{"formula": "AlAsC₂Hf₄", "sg": "P6̄m2", "xc": "PET-OMat-S (machine-learned potential)", "heat of formation [eV atom⁻¹]": -0.86}
{"formula": "ordered Cd₀.₂₅Zn₀.₇₅S", "sg": "I4̄2m", "xc": "DFT (PBEsol)", "calculated E_g (direct) [eV]": 1.709, "experiment": "Cd0.25Zn0.75S (alloy, P63mc): band gap = 3.2 eV (film, optical absorption)"}
{"formula": "Fe₆InSb", "sg": "P4/mmm", "xc": "hybrid DFT (HSE06)", "calculated band gap [eV]": 0.00}
{"formula": "C5H5FBrN", "sg": "P21/m", "case": "at 1.5 GPa", "xc": "DD-r2SCANH", "calculated band gap [eV]": 5.06}
{"formula": "Ca₂MgMoO₆", "sg": "P1̄", "case": "in the unit cell of Sr₂MgMoO₆", "xc": "hybrid DFT (HSE06)", "calculated band gap [eV]": 3.64}
{"formula": "CaMn₂Sb₂", "sg": "P3̄m1", "xc": "DFT (PBEsol)", "remark": "not the ground state", "M_orb for the most magnetic atomic species [μ_B]": 0.039}
{"formula": "CdNbPt₂", "sg": "P4/mmm", "case": "in the unit cell of MgNbPt₂", "xc": "DFT (r2SCAN)", "near-Fermi-level density of states (DOS, window half-width ≈ 0.2 eV) [states/eV per atom]": 0.414}
{"formula": "Cu₂Rh₃", "sg": "R3̄m", "xc": "optPBE-vdW", "near-Fermi-level density of states (DOS, window half-width ≈ 0.2 eV) [states/eV per atom]": 1.124}
{"formula": "Br₂I₂PbRb₂", "sg": "I4/mmm", "xc": "vdW-DF3-opt2", "Debye temperature Θ_D from the average sound velocity [K]": 106.7}
{"formula": "ordered In₀.₆Al₀.₄Sb₀.₄As₀.₆", "sg": "Imm2", "xc": "DFT (r2SCAN)", "largest As–ligand distance in the first coordination shell [Å]": 2.657}
{"formula": "GaMn₂Ta", "sg": "P4/mmm", "case": "biaxially strained by +3.6% in the (001) plane, cell otherwise fixed", "xc": "vdW-DF-cx", "near-Fermi-level density of states (DOS, window half-width ≈ 0.2 eV) [states/eV per atom]": 0.729, "mean magnitude of the group velocity on the Fermi surface [10⁵ m/s]": 2.208, "spin polarization around the Fermi energy [%]": -69.36, "largest on-site spin moment [μ_B]": 1.295}
{"formula": "C6H16B2Cl4N2", "sg": "P-1", "case": "+4.5% biaxial strain in the (001) plane, other dimensions held", "xc": "HSE06+D3", "calculated E_g (direct) [eV]": 7.341}
{"formula": "BiCa₂Sb₃Sn₄", "sg": "Pm", "case": "pressurized to 2 GPa", "xc": "DFT (PBEsol)", "a-axis length [Å]": 4.490, "unit-cell parameter b [Å]": 4.537, "c-axis lattice parameter [Å]": 13.04, "density ρ [g/cm3]": 7.168, "avg. NN distance r_NN [Å]": 3.192, "smallest first-neighbour distance of bismuth [Å]": 3.188}
{"formula": "W3Zn3O8", "sg": "R-3m", "xc": "TM", "calculated band gap [eV]": 0.00}
{"formula": "AsGaSZn", "sg": "R3m", "case": "ε_biax = -1.6% in the (0001) plane", "xc": "hybrid DFT (HSE06)", "a-axis length [Å]": 3.878, "c-axis lattice parameter [Å]": 19.41, "density ρ [g/cm3]": 4.772, "avg. NN distance r_NN [Å]": 2.369, "smallest first-neighbour distance of arsenic [Å]": 2.394, "largest As–ligand distance in the first coordination shell [Å]": 2.445}
{"formula": "Co₃Cu₅Pt₄", "sg": "P3m1", "case": "in the unit cell of Co₃Ag₄Cu₅", "xc": "HSE12s", "remark": "doubtful: the cell isn't fully relaxed", "near-Fermi-level density of states (DOS, window half-width ≈ 0.4 eV) [states/eV per atom]": 0.363, "spin polarization around the Fermi energy [%]": -21.42, "largest on-site spin moment [μ_B]": 2.578}